Crystal, Space group, Case, Theory, Remark, Result, lab value
gamma-titanium aluminide, #123, -, r2SCAN+SOC, -, calculated Eg 0.00 eV, "TiAl (phase not stated): band gap = 0 eV (metallic, no gap)"
TaAgAl, Imma, -, HSE06 hybrid DFT, -, lowest ω_opt(Γ) (< 0 if imaginary) 44.75 1/cm, -
A15 niobium-tin, #223, -, DFT (PBEsol), -, mass density 9.094 g/cm³; average nearest-neighbor distance 2.705 angstrom; lattice constant a 5.255 angstrom; mean distance d_avg of the 12 nearest atoms from the Sn site 2.938 angstrom, "density = 8.91 g/cm³ (x-ray lattice parameters), a = 5.289 Å (beta-W type, polycrystal, X-ray diffraction)"
Zr2Ti3MoC6, P4/mmm, -, PET-MAD-S 1.6 (machine-learned potential), without LO-TO splitting, top zone-centre optical mode 660 1/cm, -
ZrNbAlC, #187, -, HSE06 hybrid DFT, -, lowest ω_opt(Γ) (< 0 if imaginary) 79.61 1/cm, -
LiZnPO₄ (lithium zinc phosphate), #82, -, r2SCAN meta-GGA, -, me* 0.54 m₀, -
Ag₅Cu, #47, -, SG4, -, ΔHf 0.05 eV atom⁻¹, -
ScNbO₄ (scandium niobate), #30, -, DFT (PBEsol), -, calculated Eg 3.33 eV, "ScNbO4 (monoclinic wolframite-type, P2/c): band gap = 4.8 eV (powder, UV-vis diffuse reflectance)"
MgYPdRh, #216, -, PET-OMAD-S (machine-learned potential), -, modulus of rigidity (Hill average) 19.00 GPa; Hill Young's modulus EH 53.79 GPa; stiffness matrix element C11 112.3 GPa; stiffness matrix element C12 102.9 GPa; stiffness matrix element C44 43.38 GPa; VRH Poisson's ratio 0.415, -
CaHgBr₂, #166, -, DFT-LDA, -, elastic Debye temperature θD 128.9 K, -
SrAgZnSi₂, #119, -, OFR2, -, volume per atom 19.1 Å³/atom, -
Zr2HfIn3, P4/mmm, -, HSE06 hybrid DFT, -, volume per atom 21.7 Å³/atom, -
alpha′-Ag3In, Pm-3m, +1.12% shear strain between [001] and [110], DFT (PBEsol), -, calculated Eg 0.00 eV, -
CaSrNF, #160, -, DFT (PBEsol), -, me* 0.35 m₀, -
Mg₆Se₅S, #189, -, r2SCAN meta-GGA, -, static dielectric constant κ 14.8, -
PbCu₂SiSe₂Te₂, #5, -, DFT (PBEsol), without LO-TO splitting, top zone-centre optical mode 375 1/cm, -
ordered HgSe₀.₇₅S₀.₂₅, #38, -, SG4, -, volume per atom 29.6 Å³/atom, -
CsRbLi₂Br₂Cl₂, #38, -, HSE06 hybrid DFT, doubtful: the cell and its end members may not have kept one structure, mixing enthalpy with respect to Amm2 CsRbLi₂Br₄ and Amm2 CsRbLi₂Cl₄ 18.49 meV/atom, -
V₅NbC₂N₄, #38, -, DFT (PBEsol), -, room-temperature resistivity 34.6 micro-ohm cm, -
LiCo₂Ge, #225, -, DFT (PBEsol), -, volume per atom 10.5 Å³/atom, volume = 11.41 Å³/atom (diffraction)
ordered Mg₀.₅Zn₀.₅Cl₂, #82, -, HSE06 hybrid DFT, doubtful: it includes the strain energy of another functional's geometry, mixing enthalpy with respect to I-42d ZnCl₂ and I-42d MgCl₂ 1.340 meV/atom, -
Pt₃Cd₂Cu, #164, -, r2SCAN meta-GGA, -, ΔHf -0.18 eV atom⁻¹, -
NbW₃, #71, -, HSE06 hybrid DFT, -, lowest ω_opt(Γ) (< 0 if imaginary) 157.8 1/cm, -
VW, #38, -, HSE06 hybrid DFT, doubtful, electronic density of states near the Fermi level (within about 0.2 eV) 0.880 states/eV per atom, -